First-principles data

Task: estimate the PBEsol result for ZnScAlO4 (R3m) (at 4 GPa).
Answer: unit-cell parameter a 3.196 Å, unit-cell parameter c 25.11 Å, ρ$_{calc}$ 4.517 g/cm^3, mean NN distance 1.912 Å and average nearest-neighbor distance at the 4-coordinate Zn site 1.956 Å

Q: What does PBEsol give for CoNi$_{4}$Si$_{10}$ (R-3m, #166) (under uniaxial strain of -1% in the [0001] direction)?
A: The unit-cell parameter a is 3.801 Å, the unit-cell parameter c is 45.99 Å, the ρ$_{calc}$ is 4.974 g/cm^3, the mean NN distance is 2.296 Å, the shortest center-to-vertex distance in the Si coordination polyhedron is 2.251 Å and the longest Si bond length in the first coordination shell is 2.680 Å.

Task: estimate the PBE+U result for KFeTi$_{3}$O$_{8}$ (Cm, #8).
Answer: unit-cell parameter a 14.37 Å, b 3.009 Å, unit-cell parameter c 10.19 Å and β (conventional cell) 134.5 degrees

Q: What does PBE give for BaCu$_{3}$Ga$_{4}$ (P4/mmm, #123) (under biaxial strain of +1.5% in the (001) plane)?
A: The unit-cell parameter a is 4.398 Å, the unit-cell parameter c is 8.146 Å, the ρ$_{calc}$ is 6.395 g/cm^3, the mean NN distance is 2.687 Å, the shortest center-to-vertex distance in the Ga coordination polyhedron is 2.586 Å and the longest Ga bond length in the first coordination shell is 3.110 Å.

Task: estimate the PBE+D3(BJ) result for PtSeTe (P3m1, #156) (at 2 GPa).
Answer: unit-cell parameter a 3.902 Å, unit-cell parameter c 4.808 Å, ρ$_{calc}$ 10.52 g/cm^3, mean NN distance 2.599 Å, shortest center-to-vertex distance in the Se coordination polyhedron 2.577 Å and longest Se bond length in the first coordination shell 2.577 Å

Q: What does r²SCAN+rVV10 give for hexagonal GST-147 (under biaxial strain of +1.2% in the (0001) plane)?
A: The unit-cell parameter a is 4.326 Å, the unit-cell parameter c is 23.78 Å, the ρ$_{calc}$ is 6.260 g/cm^3, the mean NN distance is 3.023 Å, the shortest center-to-vertex distance in the Sb coordination polyhedron is 3.011 Å and the longest Sb bond length in the first coordination shell is 3.188 Å.
When unstrained GeSb4Te7 (hexagonal, P-3m1) is measured, a = 4.21, c = 23.65 Å. When unstrained GeSb4Te7 (trigonal, P-3m1) is measured, the density is 6.503 g/cm³ (calculated from lattice parameters).

Task: estimate the PBE result for Ir$_{5}$Rh$_{5}$Ni$_{2}$B$_{3}$ (Pmma, #51).
Answer: unit-cell parameter a 11.67 Å, b 2.743 Å and unit-cell parameter c 11.49 Å

Q: What does PBE give for rock-salt magnesium selenide (Fm-3m, #225)?
A: The unit-cell parameter a is 5.508 Å, the ρ$_{calc}$ is 4.104 g/cm^3, the mean NN distance is 2.754 Å, the shortest center-to-vertex distance in the Se coordination polyhedron is 2.754 Å and the longest Se bond length in the first coordination shell is 2.754 Å.
Measurements on MgSe (Fm-3m) find a = 5.463 Å (powder, X-ray diffraction) and a density of 4.2 g/cm³ (rock salt).

Task: estimate the PBEsol result for Ga$_{6}$Se$_{7}$ (P2$_{1}$/m, #11) (at 4 GPa).
Answer: unit-cell parameter a 8.603 Å, b 3.764 Å, unit-cell parameter c 16.07 Å, ρ$_{calc}$ 6.292 g/cm^3, mean NN distance 2.521 Å and shortest center-to-vertex distance in the Se coordination polyhedron 2.468 Å

Q: What does PBEsol give for Cu$_{5}$NiSn$_{2}$ (Pm, #6) (under uniaxial strain of +1.6% in the [001] direction)?
A: The unit-cell parameter a is 4.647 Å, the b is 4.268 Å, the unit-cell parameter c is 5.489 Å, the ρ$_{calc}$ is 9.363 g/cm^3, the mean NN distance is 2.580 Å and the shortest center-to-vertex distance in the Cu coordination polyhedron is 2.548 Å.

Task: estimate the PBE result for ZnP$_{2}$O$_{6}$ (zinc metaphosphate) (C2/c, #15).
Answer: unit-cell parameter a 9.972 Å, b 9.124 Å, unit-cell parameter c 5.023 Å, ρ$_{calc}$ 3.438 g/cm^3, mean NN distance 1.584 Å and β (conventional cell) 109.3 degrees
Measurements on it find a = 9.734, b = 8.889, c = 4.963 Å (diffraction structure determination, on the paper's own axes). Measurements on ZnP2O6 (amorphous) find a density of 2.88 g/cm³ (melt-quenched glass).

Task: estimate the PBE result for In6Se7 (P21/m) (+2% uniaxial strain along [100]).
Answer: unit-cell parameter a 9.811 Å, b 4.128 Å, unit-cell parameter c 17.93 Å, ρ$_{calc}$ 5.787 g/cm^3, mean NN distance 2.758 Å and shortest center-to-vertex distance in the In coordination polyhedron 2.687 Å
Experimentally, In6Se7 (P21/m) has a = 9.433, b = 4.068 Å (300 K, powder X-ray diffraction, on the paper's own axes).

Task: estimate the PBE result for ordered Mg$_{0.5}$Zn$_{0.5}$Ga$_{2}$O$_{4}$ (F-43m, #216).
Answer: unit-cell parameter a 8.460 Å, ρ$_{calc}$ 5.446 g/cm^3 and mean NN distance 2.004 Å

Q: What does PBEsol give for Cs$_{2}$NaAlH$_{6}$ (Fm-3m, #225)?
A: The unit-cell parameter a is 8.464 Å, the ρ$_{calc}$ is 3.525 g/cm^3 and the mean NN distance is 2.101 Å.

Q: What does r2SCAN give for LuYZrTa (Pmm2, #25) (under biaxial strain of -2.25% in the (001) plane)?
A: The unit-cell parameter a is 3.180 Å, the b is 5.030 Å, the unit-cell parameter c is 6.028 Å, the ρ$_{calc}$ is 9.230 g/cm^3, the mean NN distance is 3.049 Å and the shortest center-to-vertex distance in the Y coordination polyhedron is 3.165 Å.

Task: estimate the PBE+U result for CaCr$_{3}$Mn$_{4}$O$_{12}$ (Im-3, #204).
Answer: unit-cell parameter a 7.498 Å

Q: What does PBE+U give for K$_{2}$Fe$_{2}$O$_{3}$F$_{2}$ (C2/m, #12)?
A: The unit-cell parameter a is 11.99 Å, the b is 8.579 Å, the unit-cell parameter c is 6.349 Å and the β (conventional cell) is 91.90 degrees.

Q: What does PBEsol give for Sc$_{2}$GaAl$_{2}$Sb$_{5}$ (Cm, #8)?
A: The unit-cell parameter a is 7.570 Å, the b is 23.04 Å, the unit-cell parameter c is 4.380 Å, the ρ$_{calc}$ is 4.383 g/cm^3 and the mean NN distance is 2.693 Å.

Q: What does PBE give for ordered Hf$_{0.6}$Zr$_{0.4}$N (C2/m, #12) (under uniaxial strain of -2.4% in the [001] direction)?
A: The unit-cell parameter a is 10.05 Å, the b is 4.574 Å, the unit-cell parameter c is 7.030 Å, the ρ$_{calc}$ is 11.19 g/cm^3, the mean NN distance is 2.230 Å and the shortest center-to-vertex distance in the Hf coordination polyhedron is 2.211 Å.

Task: estimate the PBE+D3(BJ) result for Hf$_{3}$V$_{2}$S$_{2}$Se$_{8}$ (P3m1, #156).
Answer: unit-cell parameter a 3.573 Å, unit-cell parameter c 29.33 Å, ρ$_{calc}$ 6.828 g/cm^3 and mean NN distance 2.567 Å

Task: estimate the PBEsol result for NbMoTiVSi$_{4}$ (Pmm2, #25) (under biaxial strain of -2.4% in the (010) plane).
Answer: unit-cell parameter a 3.011 Å, b 8.016 Å, unit-cell parameter c 4.640 Å, ρ$_{calc}$ 5.930 g/cm^3, mean NN distance 2.560 Å and shortest center-to-vertex distance in the Si coordination polyhedron 2.515 Å

Task: estimate the PBE+U result for SrNdCoO4 (Cmcm).
Answer: unit-cell parameter a 5.459 Å, b 12.71 Å and unit-cell parameter c 5.349 Å

Q: What does PBEsol give for Ti$_{3}$IrSi$_{4}$ (Pm, #6) (under uniaxial strain of -3% in the [001] direction)?
A: The unit-cell parameter a is 4.927 Å, the b is 3.813 Å, the unit-cell parameter c is 5.954 Å, the ρ$_{calc}$ is 6.656 g/cm^3, the mean NN distance is 2.485 Å and the shortest center-to-vertex distance in the Si coordination polyhedron is 2.441 Å.

Q: What does r2SCAN give for Au$_{3}$CuSn$_{4}$ (P2/m, #10) (under biaxial strain of -0.8% in the (010) plane)?
A: The unit-cell parameter a is 5.413 Å, the b is 4.364 Å, the unit-cell parameter c is 7.379 Å, the ρ$_{calc}$ is 10.76 g/cm^3, the mean NN distance is 2.732 Å and the shortest center-to-vertex distance in the Sn coordination polyhedron is 2.754 Å.